Calculated properties

DFT-PBEsol predicts that rock-salt strontium selenide has a volume of 29.7 Å3/atom. In the lab, it shows a volume of 30.23 Å³/atom (diffraction).

PET-MAD-S 1.6 (machine-learned potential) predicts that Ca4SO3 in Pm-3m has a bulk modulus B<sub>0</sub> of 89 GPa.

DFT-PBEsol gives L12 Ni<sub>3</sub>Ge (at 12 gigapascals) (remark: without LO-TO splitting) a top zone-centre optical mode of 332 cm⁻¹.

DFT-PBEsol predicts that akimotoite (magnesium metasilicate) in R-3 (at 6 gigapascals) has a C33 of 387.3 GPa, a C44 of 116.2 GPa, a VRH Poisson's ratio of 0.253, a longitudinal acoustic velocity (polycrystalline average) of 10.28 km/s, a transverse elastic wave velocity in the polycrystal of 5.914 km/s and a Debye temperature (elastic) of 954.8 K. When MgSiO3 (akimotoite, R-3) at ambient pressure is measured, the Poisson's ratio is 0.24. When MgSiO3 (ilmenite structure, R-3) at ambient pressure is measured, the C44 is 106 GPa (298 K). When MgSiO3 (ilmenite, R-3) is measured, the transverse speed of sound is 5.9 km/s (298 K, isotropic aggregate (VRH)). When MgSiO3 (ilmenite, R-3) at ambient pressure is measured, the C33 is 382 GPa (single crystal), the longitudinal speed of sound is 10.1 km/s (298 K, isotropic average from elastic moduli) and the Debye temperature is 943 K (from elastic constants, from room-temperature mean sound velocity).

PET-OMat-S (machine-learned potential) predicts that YAlGe in I41md has a volume of 21.1 Å3/atom. In the lab, YAlGe (Cmcm) shows a volume of 20.31 Å³/atom (diffraction).

DFT-PBEsol gives vacancy-ordered double perovskite cesium hexachloroplumbate(IV) a bulk modulus B<sub>0</sub> of 11 GPa.

DFT (LDA) gives CaCd<sub>2</sub>P<sub>2</sub> in P-3m1 (-1.2% biaxial strain parallel to (0001)) a computed band gap of 0.89 eV. Experiment gives unstrained CaCd2P2 (P-3m1) a band gap of 1.58 eV (powder, photoluminescence).

PET-OMAD-S (machine-learned potential) gives rock-salt niobium carbide (uniaxially strained by +2.4% along [110]) a ΔE vs. the undeformed cell of 5.753 meV atom⁻¹ and a uniaxial stress (+ tensile, − compressive) of 7.229 GPa.

PET-OMat-S (machine-learned potential) predicts that Al2AsSb in P-4m2 (-2% biaxial strain in the (001) plane) has a wavenumber of the lowest-lying optical phonon at the Brillouin zone centre (negative if imaginary) of 74.71 cm⁻¹.

DFT-PBEsol gives Li<sub>8</sub>SeO<sub>3</sub> in Pm-3m a G<sub>VRH</sub> of 35.54 GPa, a Hill Young's modulus E<sub>H</sub> of 89.42 GPa, a highest phonon frequency at q = 0 for the cell used in the calculation of 732.4 cm⁻¹, a VRH Poisson's ratio of 0.258, a longitudinal acoustic velocity (polycrystalline average) of 6.664 km/s and a transverse elastic wave velocity in the polycrystal of 3.806 km/s.

DFT-PBEsol gives ScInN2 in P-4m2 (+1.2% uniaxial strain along [001]) (remark: without LO-TO splitting) a top zone-centre optical mode of 592 cm⁻¹.

DFT-PBEsol predicts that smithsonite (ZnCO3) in R-3c (at 5 GPa) has a C33 of 178.3 GPa, a C44 of 51.81 GPa, a VRH Poisson's ratio of 0.325, a longitudinal acoustic velocity (polycrystalline average) of 7.185 km/s, a transverse elastic wave velocity in the polycrystal of 3.663 km/s and a Debye temperature (elastic) of 587.5 K.

rSCAN gives B1 barium selenide a volume of 36.6 Å3/atom. As measured, BaSe (Fm-3m) has a volume of 35.94 Å³/atom (diffraction).

DFT-PBEsol gives ZrNbN2 in P-6m2 a ρ<sub>ab</sub> (phonon-limited, 300 K) of 31.94 uOhm cm, a phonon-limited resistivity along the c axis at room temperature of 15.50 uOhm cm, an electron-phonon coupling strength λ of 0.432 and a 300 K electron mean free path of 6.134 nm.

DFT-r2SCAN gives SrSi (strontium monosilicide) in Cmcm a DOS near E<sub>F</sub> (about ±0.2 eV) of 0.296 states/eV per atom, a Fermi velocity averaged over the Fermi surface of 3.669 10⁵ m/s, a Drude plasma energy ħω_p averaged over directions of 2.239 eV and a direction-averaged ρλ of 47.12 10⁻¹⁶ Ω m².

DFT-PBEsol predicts that wurtzite GaN in P63mc (-2.25% biaxial strain in the (0001) plane, other dimensions held) has a ΔE vs. the undeformed cell of 18.14 meV atom⁻¹ and a mean in-plane stress σ<sub>∥</sub> (positive = tensile) of -11.75 GPa.